First-principles data

formula & symmetry & case & method & remark & result & measured \\
\hline
cobalt tungsten arsenide CoWAs$_{2}$ & P6$_{3}$/mmc, No. 194 & - & HSE06 & - & average DOS within approximately ±0.2 eV of the Fermi level 0.376 states/eV per atom; VRH shear modulus G 114.8 GPa; polycrystalline Young's modulus (Hill) 289.4 GPa; C$_{11}$ 313.1 GPa; C$_{12}$ 126.4 GPa; C$_{13}$ 149.3 GPa & - \\
TaNb2Se6H3 & Cm & Cm order with 33% unlike pairs & PET-OMAD-S (machine-learned potential) & doubtful: it includes the strain energy of another functional's geometry & configurational energy relative to the ordered Cm structure containing 67% unlike pairs -0.079 meV atom⁻¹ & - \\
HfZrSi2O8 & P-42m & on the lattice of HfZrTi2O8 & r²SCAN & - & calculated smallest direct gap 1.652 eV & - \\
ordered Cs$_{2}$AgP$_{0.5}$As$_{0.5}$ & Amm2, No. 38 & +1.6% equibiaxial strain in (100) & HSE06 & - & volume per atom 37 Å³ per atom & - \\
MgCu2Zn3O6 & P31m & - & PBEsol & - & bulk modulus 140 GPa & - \\
PdAl2 & Fm-3m & at 16 GPa & HSE06 & - & volume per atom 15 Å³ per atom & - \\
AuZn5 & P21/m & -2.25% biaxial strain in the (010) plane & r²SCAN & - & a-axis lattice constant 3.729 Å; cell parameter along the b axis 8.188 Å; cell length c 5.800 Å; crystallographic density D$_{x}$ 9.881 g/cm^3; mean nearest-neighbor separation 2.592 Å; minimum first-shell coordination distance d$_{min}$ of Zn 2.555 Å & - \\
CsICl6 & R-3 & -1.5% biaxial strain in the (0001) plane & PBEsol & - & volume per atom 29 Å³ per atom & - \\
strontium cadmium phosphide SrCd$_{2}$P$_{2}$ & P$\bar{3}$m1, No. 164 & - & r²SCAN & - & C$_{33}$ 98.31 GPa; C$_{44}$ 33.73 GPa; Hill-averaged Poisson ratio 0.241; polycrystalline longitudinal sound velocity 4.606 km s⁻¹; isotropic aggregate V$_{S}$ 2.692 km s⁻¹; θ$_{D}$ from the mean sound velocity 308.0 K & - \\
ordered CaAl$_{0.5}$Ga$_{0.5}$N & Ima2, No. 46 & - & r²SCAN & doubtful & average DOS within approximately ±0.4 eV of the Fermi level 0.159 states/eV per atom & - \\
Rb$_{2}$MnFeC$_{6}$N$_{6}$ & Fm$\bar{3}$m, No. 225 & uniaxially strained by -1% along [111] & HSE06 & - & largest on-site spin moment 1.003 Bohr magnetons & - \\
CsCl-type TiAu & - & - & r2SCAN+rVV10 & - & volume per atom 17 Å³ per atom & volume 17.23 Å³/atom (diffraction) \\
intermetallic Ta$_{5}$Mn$_{2}$ & C2/m, No. 12 & - & PBEsol & without LO-TO splitting & maximum zone-center phonon frequency (no LO-TO splitting) 251 cm⁻¹ & - \\
Na$_{4}$Cd$_{4}$P$_{2}$BiSb & Pm, No. 6 & [100]–[010] shear strain: +3.38% & r²SCAN & - & E$_{strain}$ 1.746 meV atom⁻¹; stress in shear 0.694 GPa & - \\
Cu$_{3}$GeTe$_{2}$ & P6$_{3}$/mmc, No. 194 & - & r2SCAN+rVV10 & - & volume per atom 20 Å³ per atom & - \\
strontium lanthanum lead oxide SrLa$_{2}$PbO$_{6}$ & R$\bar{3}$, No. 148 & - & PBEsol+D3 & - & electron effective mass 0.59 m0 & - \\
intermetallic MnFe & Cmmm, No. 65 & - & PET-OMat-S (machine-learned potential) & - & volume per atom 11 Å³ per atom & - \\
intermetallic TiRh$_{2}$Al$_{5}$ & Cm, No. 8 & - & r2SCAN+SOC & doubtful: it includes the strain energy of another functional's geometry & formation energy per atom -0.6 eV atom⁻¹ & - \\
Sn$_{3}$Ge$_{2}$C$_{7}$ & P3m1, No. 156 & - & r²SCAN & - & formation energy per atom 1.0 eV atom⁻¹ & - \\
intermetallic Mn$_{3}$Co$_{2}$PtNi$_{2}$ & Fmm2, No. 42 & +1.2% equibiaxial strain in (001) & HSEsol & - & calculated E$_{gap}$ 0.0 eV & - \\
HfVPb3S10 & P3m1 & - & HSE06+D3(BJ) & - & largest on-site spin moment 1.271 Bohr magnetons & - \\
ordered Hf$_{0.8}$Zr$_{0.2}$S$_{1.6}$Te$_{0.4}$ & C2/m, No. 12 & external pressure of 2 GPa & r2SCAN+D3(BJ) & - & volume per atom 23 Å³ per atom & - \\
MnAl (manganese aluminum) & Pm$\bar{3}$m, No. 221 & - & MS1 & - & magnetization M 1.6 Bohr magnetons per atom & - \\
PbS (lead monosulfide) & I4/mmm, No. 139 & - & r2SCAN+rVV10 & - & volume per atom 26 Å³ per atom & PbS (Fm-3m): volume 25.91 Å³/atom (150 K, diffraction) \\